Computed values

B15AsSe16 (Cm, #8)
functional: HSE06 hybrid DFT
calculated bandgap: 1.49 eV

Sc6Mg2O (Fm-3m)
functional: r2SCAN+rVV10
remark: the magnetic order is undecided
net magnetization: 0.12 μB per atom

CuAlOSe (P4/nmm, #129)
functional: HSE06 hybrid DFT
calculated Eg^dir: 0.81 eV
calculated band gap including spin-orbit coupling: 0.60 eV

Tm3NiAl3Si2 (P-62m, #189)
functional: r2SCAN+rVV10
crystallographic density Dx: 7.26 g/cm^3
formation energy with respect to competing phases: -42 meV per atom
D(EF): 0.36 per eV per atom

Mn5Al (P-3m1)
functional: r2SCAN meta-GGA
ΔEf: -0.12 eV/atom

Fe2CoGe (Pmmn)
functional: r2SCAN meta-GGA
largest site-resolved magnetic moment: 2.78 μB
μ_0M_s: 1.68 T
magnitude of the spin polarisation P at the Fermi energy: 35 %
energy change from FM to the most stable non-FM ordering: 54 meV per magnetic atom
experimental value: Fe2CoGe (F-43m): saturation moment per atom 1.25 μB (polycrystal, 5 K, SQUID magnetometry at 5 T)

GaSiO3 (P21, #4)
functional: r2SCAN+rVV10
volume per atom: 13.7 Å³/atom

H-type lanthanum pyrosilicate, B at an interstitial site
functional: r2SCAN meta-GGA
single-atom boron binding energy in the host: -3.31 eV
relaxation volume Ω_rel of an interstitial boron atom: 14.8 Å3
difference in total cell magnetic moment (with minus without one interstitial B atom): 1 μB

MgAg5Hg2 (Pbam, #55), H at an interstitial site
functional: r2SCAN meta-GGA
single-atom hydrogen binding energy in the host: -0.60 eV
relaxation volume Ω_rel of an interstitial hydrogen atom: 3.9 Å3
difference in total cell magnetic moment (with minus without one interstitial H atom): 0.00 μB

LaRh2Sb2 (P4/nmm)
functional: r2SCAN meta-GGA
volume per atom: 21.8 Å³/atom

Mg2WO5 (Cmcm)
functional: r2SCANh
calculated Eg^dir: 4.08 eV
calculated band gap including spin-orbit coupling: 3.69 eV
crystallographic density Dx: 5.46 g/cm^3
formation energy with respect to competing phases: 75 meV per atom
experimental value: Mg2WO5 (monoclinic): density 5.6 g/cm³

scheelite-type potassium tetraoxotechnetate(VII)
functional: r2SCAN+rVV10
K0: 30 GPa

HgWO4 (mercuric tungstate) (C2/c, #15)
functional: HSE06 hybrid DFT
calculated Eg^dir: 4.01 eV

Ti15ReSi16 (Cm, #8)
functional: r2SCAN meta-GGA
crystallographic density Dx: 4.81 g/cm^3
formation energy with respect to competing phases: 38 meV per atom
E_coh: 5.50 eV/atom
D(EF): 0.44 per eV per atom

hexagonal InGaO3 (P63/mmc, #194)
functional: HSE06 with spin-orbit coupling where it matters, at 300 K
hole density-of-states effective mass (HSE06): 7.53 m₀

CuNb3O8 (P21/c, #14)
functional: HSE06 hybrid DFT
calculated Eg^dir: 1.86 eV
calculated band gap including spin-orbit coupling: 1.76 eV
experimental value: smallest direct gap 1.45 eV (powder, optical absorption edge), band gap 1.3 eV (300 K)

ScNiSn(210) slab (Pnma, #62), non-spin-polarized
functional: r2SCAN meta-GGA
E_surf: 1.34 J/m^2

Y2AlH2 (I4/mmm, #139)
functional: r2SCAN meta-GGA
volume per atom: 16.6 Å³/atom

Pd8SnSe15O40 (P1, #1)
functional: HSE06+D3
volume per atom: 14.0 Å³/atom

Sm3ThAs4 (Cmmm, #65)
functional: r2SCAN+rVV10
ΔEf: -1.80 eV/atom

Tb2Ni2Sn (P4/mbm)
functional: r2SCAN meta-GGA
volume per atom: 19.8 Å³/atom

HfBe2 (P6/mmm, #191)
functional: r2SCAN meta-GGA
K0: 131 GPa

Cs2LiAsO4 (Cmc21, #36), H at an interstitial site
functional: r2SCAN, against HSE06's band edges
donor level below the CBM: 2.12 eV
depth of the defect's deepest level from the nearer band edge: 2.12 eV
acceptor ionization energy ΔEA from the valence band edge: 3.70 eV
formation energy of H_i⁺ at the VBM relative to H2 gas: -1.66 eV

Ca3Ga2N4 (C2/c)
functional: r2SCAN+rVV10
net magnetization: 0.00 μB per atom